Calculations on Mg2GeO4 (space group Fd-3m) with DFT (r2SCAN) yield a theoretical minimum direct band gap of 4.12 eV. As measured, Mg2GeO4 (spinel, Fd-3m) has an optical gap of 5.1 eV (film, spectroscopic ellipsometry).
Calculations on trigonal CsNaThF6 (space group P-3) with TASK yield a theoretical bandgap energy of 7.96 eV.
With DFT (PBE), we obtain for cubic CsTe (space group Pm-3m) a magnetization M of 0.50 μB/atom.
Calculations on orthorhombic Ca3B2N4 (space group Immm) with r2SCANh yield a theoretical bandgap energy of 2.45 eV.
With DFT (r2SCAN), we obtain for monoclinic PaAu2Ge2 (space group C2/m) (remark: the magnetic order is undecided) a magnetization M of 0.23 μB/atom.
With DFT (PBE), we obtain for Rb2CeCl6 (space group Fm-3m) a theoretical minimum direct band gap of 1.73 eV.
With DFT (PBE), we obtain for monoclinic Si2As4O9F2 (space group C2) a magnetization M of 0.00 μB/atom.
Calculations on monoclinic FeOsO4 (space group P2/c) with DFT (r2SCAN) yield a magnetization M of 0.33 μB/atom.
Calculations on rhombohedral Mn5As2O12 (space group R-3) with DFT (r2SCAN) yield a density of 5.28 g/cm^3, an energy relative to competing phases of 40 meV atom⁻¹ and a crystal binding energy relative to isolated atoms of 4.74 eV/atom.
Calculations on monoclinic potassium hexachloropalladate (space group P21/c) with DFT (PBE) yield an enthalpy of formation of -1.20 eV/atom. In the lab, K2PdCl6 (Fm-3m) shows a formation enthalpy of -1188 kJ/mol (298 K).
Calculations on hexagonal RbNa(NO3)2 (space group P-6m2) with hybrid DFT (HSE06) yield a theoretical bandgap energy of 4.47 eV.
Calculations on ThNbN3 (space group R3c) with DFT (r2SCAN) yield a magnetization M of 0.00 μB/atom.
Calculations on tetragonal Li3Pt2Cu3Au4 (space group P4/mmm) with DFT (r2SCAN) yield a theoretical bandgap energy of 0.00 eV.
Calculations on monoclinic calcium magnesium tungstate (space group P21/c) with DFT (r2SCAN) yield a density of 5.52 g/cm^3, an energy relative to competing phases of -22 meV atom⁻¹ and a crystal binding energy relative to isolated atoms of 6.10 eV/atom.
Calculations on NaAcVO4 (space group P4/nmm) with DFT (r2SCAN) yield a volume per atom of 13.4 Å3/atom.
With DFT (r2SCAN), we obtain for tetragonal LiMn2CuAs2 (space group P4/nmm) a transport spin polarization for the optimal current direction of 0.0 %, a maximum altermagnetic splitting ΔE_max of 0.00 eV, an average altermagnetic (AM) splitting of opposite-spin bands of 0.000 eV and an E(lowest non-altermagnetic order) − E(lowest altermagnetic order) of -2.1 meV per magnetic atom.
Calculations on orthorhombic magnesium silicide (space group Pnma) with DFT (PBE) yield a magnetization M of 0.00 μB/atom.
Calculations on double perovskite La2MnCrO6 with DFT (r2SCAN) yield a density of 6.70 g/cm^3 and a crystal binding energy relative to isolated atoms of 6.25 eV/atom.
Calculations on orthorhombic Cs2NiPt2Se4 (space group Fmmm) with r2SCAN+rVV10 yield an enthalpy of formation of -0.81 eV/atom.
With DFT (r2SCAN), we obtain for Nb5Rh3O (space group P63/mcm) a volume per atom of 15.1 Å3/atom.
Calculations on cubic PaNiGe (space group F-43m) with DFT (r2SCAN) yield a magnetization M of 0.24 μB/atom.
Calculations on BaTaO2N (space group Pmc21) with DFT (PBE) yield a volume per atom of 14.5 Å3/atom.
With DFT (PBE), we obtain for clinopyroxene NaTiSi2O6 a magnetization M of 0.10 μB/atom.
With DFT (r2SCAN), we obtain for tetragonal Fe3Ge (space group I4/mmm) a maximum atomic magnetic moment μ_max of 2.70 μB, a magnetization of 1.84 T, an abs(P(E_F)) of 37 % and an energy change from FM to the most stable non-FM ordering of 123 meV per magnetic atom. Experiment gives Fe3Ge (Pm-3m) an ordered moment of 2.2 μB (for Fe, by magnetisation measurements). Experiment gives Fe3Ge (ε (hexagonal), P63/mmc) a saturation moment per atom of 1.65 μB.